Simulation summary

SCAN predicts that ScIn3O6 in Pc has a mixing energy relative to In₂O₃ and Sc₂O₃ in the Pbcn structure of 11.01 meV atom⁻¹. DFT (PBEsol) gives ordered Zr₀.₅Ti₀.₅O₂ in I4₁/a, no. 88 (remark: doubtful: the cell and its end members may not have kept one structure) a mixing energy relative to ZrO₂ and TiO₂ in the P42/nmc structure of -54.21 meV atom⁻¹. DFT-LDA predicts that a (100) thin film of ordered PtGe₀.₅Si₀.₅ (ca. 7 Å thick, in the ordered crystal's own setting) has a N(E) within ~0.2 eV of EF of 0.393 states/eV per atom. PET-MAD-S 1.6 (machine-learned potential) predicts that ordered Mg₀.₅Zn₀.₅ (001) in C2/m, no. 12 (9.2 Å thick layer) has a γ_surf of 0.87 J m-2. DFT (PBEsol) predicts that As incorporated on the Se sublattice in 2H-ZnSe (sublattice concentration 1/18) has a length of lattice vector a of 3.964 Å, a c of 6.555 Å, a mean distance between the dopant and its 4 nearest neighbours of 2.384 Å and a change in cell volume per atom of -0.119 %. EAM (force field) predicts that CoPd2Ni2 in I4mm (remark: without LO-TO splitting) has a maximum zone-center phonon frequency (no LO-TO splitting) of 266 cm⁻¹. PW91 predicts that Ag3In in Cmmm (under +0.5% of biaxial strain in the (110) plane) has a N(E) within ~0.4 eV of EF of 0.293 states/eV per atom. AM05 gives MoSi2-type Ti₂Pd (100) (4.6 Å thick layer) a N(E) within ~0.2 eV of EF of 1.583 states/eV per atom. DFT (PBE) predicts that the (0001) surface of hcp Zn in P63/mmc (4.9 Å film) has a γ_surf of 0.38 J m-2. Experimentally, the (0001) surface of Zn (P63/mmc) has a surface energy of 0.4 J/m² (single crystal, (0001) face, 298 K, approximate value, cleavage). DFT (PBEsol) predicts that TiSb₂ in I4/mcm, no. 140 has a N(E) within ~0.4 eV of EF of 0.437 states/eV per atom. DFT-LDA predicts that a 2D slab of SnBiSbTe₄ in R3m, no. 160 (2L) has a computed VBM–CBM gap of 0.45 eV. HSE06 hybrid DFT gives a (112̄0) thin film of Bi (~9 Å thick, outermost Bi replaced by In) a computed VBM–CBM gap of 0.00 eV. DFT (PBEsol) gives HfWO₄ (010) in Cmmm, no. 65 (6.9 Å thick layer) an electron work function of 3.88 eV. DFT (PBEsol) predicts that B incorporated on the C sublattice in Zr₂CN in R3̄m, no. 166 (sublattice concentration 1/7) has a length of lattice vector a of 3.272 Å, a c of 16.04 Å, a mean distance between the dopant and its 6 nearest neighbours of 2.337 Å and a change in cell volume per atom of 0.813 %. DFT (PBEsol) predicts that the (001) surface of W2C in Pbcn (7.8 Å film) has an electron work function of 4.05 eV. Experiment gives W2C (phase not stated) a work function of 3.8 eV. DFT (PBEsol) gives In3W in Fm-3m (remark: doubtful: it includes the strain energy of another functional's geometry) an E_form of 0.90 eV atom⁻¹. DFT (PBEsol) predicts that 2H-GaAs (101̄0) (7.0 Å thick layer) has an ionization energy of 5.04 eV. In the lab, GaAs (F-43m) shows an ionisation energy of 5.4 eV (clean surface prepared in UHV, approximate). DFT-LDA predicts that B incorporated on the Si sublattice (site 1 of 5) in SnSi₅C₆ in P3m1, no. 156 (sublattice concentration 1/15) has a computed maximum bandgap in the neighbourhood of the Fermi energy of 1.272 eV and a computed electronic gap between occupied and empty levels of 0.000 eV. DFT (PBE) gives the (100) surface of LaFeSi in P4/nmm (12.1 Å film) (remark: doubtful) an electron work function of 2.78 eV. As measured, LaFeSi (P4/nmm) has a work function of 3.2 eV (powder). PET-OMat-S+D3(BJ) (machine-learned potential) predicts that Cu incorporated on the Zn sublattice in MgZnGeO₄ in Imma, no. 74 (sublattice concentration 1/4) has a ΔE_sub of 2.18 eV. DFT-LDA gives YGaInN₃ in Cm, no. 8 a mass per unit volume of 6.113 g cm⁻³, an average distance from each atom to its closest neighbor of 2.031 Å, a length of lattice vector a of 6.019 Å, a lattice constant b of 10.45 Å, a c of 5.452 Å and a conventional unit-cell parameter β of 90.29 degrees. PET-MAD-S 1.6 (machine-learned potential) gives hexagonal WSi₂ (112̄0) in P6₂22, no. 180 (7.6 Å thick layer) a γ_surf of 2.18 J m-2. rev-vdW-DF2 gives a 2D slab of TaSnSe₄ in P2/m, no. 10 (number of layers: 1) an electron work function of 5.52 eV. DFT (PBEsol) gives Tl₂TiF₆ (112̄0) in P3̄m1, no. 164 (11.8 Å thick layer) an electron affinity (EA) of 3.92 eV. PBE0@PBE predicts that a 2D slab of alpha-GeSe (number of layers: 1) has a computed VBM–CBM gap of 2.21 eV. Measurements on GeSe (Pnma) find a band gap of 1.26 eV (nanostructure, 4 layers, diffuse reflectance). PBE+D3(BJ) predicts that CdSbSe3 in C2/m has a length of lattice vector a of 6.766 Å, a lattice constant b of 11.73 Å, a c of 7.219 Å, a mass per unit volume of 5.753 g cm⁻³, an average distance from each atom to its closest neighbor of 2.575 Å and a conventional unit-cell parameter β of 108.4 degrees. DFT (PBE) gives InTaO₂S₂ (100) in Cmmm, no. 65 (13.5 Å thick layer) an average distance from each atom to its closest neighbor of 2.113 Å, a slab thickness between the outermost nuclei of 13.27 Å and a smallest interatomic separation of 1.840 Å. DFT (PBE) gives alpha-Hf (112̄0) (9.6 Å thick layer) an electron work function of 3.18 eV. In the lab, Hf (P63/mmc) shows a work function of 3.53 eV (Richardson plot, bulk metal, thermionic emission). HSEsol predicts that ZnSiN₂ (112̄0) in P3m1, no. 156 (4.6 Å thick layer) has a computed VBM–CBM gap of 2.34 eV. WC gives Cl substituting for O in rhombohedral KNbO3 in R3m (16.7% Cl) a computed maximum bandgap in the neighbourhood of the Fermi energy of 1.201 eV and a computed electronic gap between occupied and empty levels of 0.000 eV. DFT (PBEsol) predicts that ordered Ge₀.₅Si₀.₅SO in C2, no. 5 (remark: doubtful: the cell and its end members may not have kept one structure) has a mixing energy relative to GeSiO₄ and GeSiS₄ in the I4̄ structure of 66.44 meV atom⁻¹. DFT (PBE) gives CaRuO3 in Pnma a magnetic moment of 0.33 μB per atom.